r2SCAN predicts that LiFeCl4 (space group I-4) has a net magnetic moment μ of 0.8 Bohr magnetons per atom. r2SCAN gives Li3BiSe3S (space group Cm) a calculated band gap E_g of 0.9 eV. Experiment gives unstrained InPS4 (I-4) a band gap of 3.44 eV. DD-RSH-CAM predicts that InPS4 (space group I-4) (+1.5% uniaxial strain along [001], other dimensions held) has a calculated band gap E_g of 4.0 eV. MACE-MPA-0 (machine-learned potential) gives SrAg₂Sn₃ (space group P6/mmm) a minimum optical phonon frequency ω_min at the Γ point (imaginary modes negative) of -26.88 cm-1. r2SCAN gives ordered Ge₀.₃₇₅Si₀.₆₂₅C (space group P3m1) a calculated minimum direct energy gap of 3.215 eV. r²SCAN+D4 gives RbAcS₂ (space group P6₃/mmc) a formation enthalpy of -2.2 eV per atom. MACE-MPA-0 (machine-learned potential) predicts that ordered Hg₀.₅Cd₀.₅S₀.₅Te₀.₅ (space group R3m) has a minimum optical phonon frequency ω_min at the Γ point (imaginary modes negative) of 21.06 cm-1. SevenNet-0 (machine-learned potential) gives TaNbWRu (space group P4mm) a polycrystalline shear modulus in the Voigt-Reuss-Hill approximation of 33.91 GPa, a Young's modulus (Voigt–Reuss–Hill average) of 96.37 GPa, an elastic constant C11 of 251.6 GPa, an elastic constant C12 of 199.4 GPa, an elastic constant C13 of 191.6 GPa and an elastic constant C33 of 201.8 GPa. optB88-vdW gives Au3Ag2In (space group P-6m2) a density of states N(E) averaged over approximately E_F ± 0.2 eV of 0.282 states/eV per atom. r2SCAN gives CoPt₃O₆ (space group Cmmm) (at a pressure of 4 GPa) (remark: not the ground state; without LO-TO splitting) a top zone-centre optical mode of 756 cm-1. PBEsol predicts that Zr₂PdN (space group R3m) (constrained to the Ti₂PdN lattice) has a density of states N(E) averaged over approximately E_F ± 0.2 eV of 0.412 states/eV per atom, a mean Fermi speed of 4.279 10⁵ m/s, an orientationally averaged unscreened plasma frequency of 4.231 eV, an in-plane Drude plasma frequency of 4.895 eV, a free-carrier plasma energy in the c direction of 2.402 eV and a direction-averaged ρλ of 14.72 10⁻¹⁶ Ω m². MS2 predicts that RbAg3TeSe (space group P3m1) (remark: doubtful: it includes the strain energy of another functional's geometry) has a formation enthalpy of -0.3 eV per atom. HSE06 gives HfNbMoN₃ (space group P312) a volume per atom of 11 Å³ per atom. r2SCAN predicts that CsCl-type TiCo (+2% (110) biaxial strain) has a minimum optical phonon frequency ω_min at the Γ point (imaginary modes negative) of 223.4 cm-1. LAK gives MnSnN2 (space group I-42d) (remark: not the ground state) a density of states N(E) averaged over approximately E_F ± 0.2 eV of 0.041 states/eV per atom, a spin polarisation near the Fermi level of 86.48 % and a largest atomic spin magnetic moment of 4.392 μ_B. rVV10 gives VTiMo₂Te₈ (space group Pmm2) a volume per atom of 27 Å³ per atom. r²SCAN-L predicts that MgPdTe (space group F4̄3m) has a volume per atom of 22 Å³ per atom. HSE06 gives Pt₂AgGa (space group P4/mmm) a bulk modulus of 168 GPa. HSE06 gives Rb₂VCl₃F (space group Immm) (+2.4% [001] uniaxial strain, lateral dimensions fixed) (remark: not the ground state; without LO-TO splitting) a top zone-centre optical mode of 339 cm-1. r2SCAN gives CuPt-ordered InGaP2 (space group R3m) (+1% biaxial strain in the (10-10) plane) a volume per atom of 23 Å³ per atom. optB86b-vdW predicts that ScGeSbTe₄ (space group R3m) (+1.5% (0001) biaxial strain) has a density of states N(E) averaged over approximately E_F ± 0.2 eV of 0.109 states/eV per atom. HSE06 predicts that Nb₄Mo₃Ir (space group Pmmm) has a formation enthalpy of -0.3 eV per atom. In the lab, AgAlS2 (P3m1) shows a volume of 18.14 Å³/atom (diffraction). PBEsol gives AgAlS₂ (silver aluminum sulfide) (space group P4̄m2) a volume per atom of 21 Å³ per atom. AK13 predicts that In2AlGaSe4 (space group Cm) has a m_h* (harmonic average over directions) of 0.552 m0. HSE06 predicts that Ga₆PN₃Sb₂ (space group Cm) has a calculated band gap E_g of 0.0 eV. PBEsol gives NbTi₂MoB₄ (space group Amm2) (constrained to the NbW₂MoB₄ lattice) an electrical resistivity at 300 K of 15 μΩ·cm. SG4 predicts that BaSrZnTeO₆ (space group Cm) (remark: doubtful: it includes the strain energy of another functional's geometry) has an energy of mixing ΔE_mix (reference states: Sr₂ZnTeO₆ and Ba₂ZnTeO₆, both in space group C2/m) of 10.37 meV/atom. In the lab, GaSe (P63/mmc) shows a volume of 24.24 Å³/atom (diffraction). LDA gives gamma-GaSe (space group R3m) a volume per atom of 24 Å³ per atom. PET-MAD-S 1.6 (machine-learned potential) predicts that BaScS2F (space group P4/mmm) has a bulk modulus of 73 GPa. PET-OMat-S (machine-learned potential) gives scheelite-type yttrium orthovanadate (-1% [001] uniaxial strain) a total energy per atom referenced to zero strain of 0.549 meV/atom and a stress along the uniaxial loading direction (positive for tension) of -1.450 GPa. HISS gives BeAg₂GeSe₄ (space group I4̄2m) a conduction-band effective mass of 0.17 m0. PET-OMat-S (machine-learned potential) gives HfZrMoRh (space group P4mm) a minimum optical phonon frequency ω_min at the Γ point (imaginary modes negative) of 89.39 cm-1.